Calculated properties

MACE-MPA-0 (machine-learned potential) run on VCo₃Ni₄ [I4/mmm] finished: energy of formation = -0.09 eV/atom
MS1 run on SrN [C2/m] (remark: doubtful: it includes the strain energy of another functional's geometry) finished: energy of formation = -0.50 eV/atom
HSE06 hybrid DFT run on Nb₄AlC₂As [P6̄m2] (remark: doubtful: it includes the strain energy of another functional's geometry) finished: energy of formation = -0.73 eV/atom
optB88-vdW run on BaPtAl₂ [R3m] (remark: doubtful: it includes the strain energy of another functional's geometry) finished: energy of formation = -0.78 eV/atom
r2SCAN+rVV10 run on Cs₂KCrBr₆ [Fm3̄m] (remark: doubtful: it includes the strain energy of another functional's geometry) finished: energy of formation = -1.86 eV/atom
rVV10 run on CrF5 [Pbcm] finished: energy of formation = -2.34 eV/atom; vs measured: formation enthalpy -1244 kJ/mol (give or take 0.021, at 298 K, from gas-phase and heterogeneous equilibria)
r2SCAN meta-GGA run on Fe₈Al₃ [R3̄m] (remark: doubtful: it includes the strain energy of another functional's geometry) finished: energy of formation = -0.17 eV/atom
DFT (PBEsol) run on Ti₂RhSi₂ [C2/m] finished: energy of formation = -0.90 eV/atom
DFT (PBEsol) run on CdZnS₂ [Pmn2₁] finished: energy of formation = -0.72 eV/atom
DFT (PBEsol) run on CoPtCu [I4mm] finished: energy of formation = 0.01 eV/atom
rMS-RPBEl run on Np2O2IBr [Imma] (remark: doubtful: it includes the strain energy of another functional's geometry) finished: energy of formation = -1.85 eV/atom
DFT (PBEsol) run on Cs₂CdGeS₃O [P1] finished: energy of formation = -1.05 eV/atom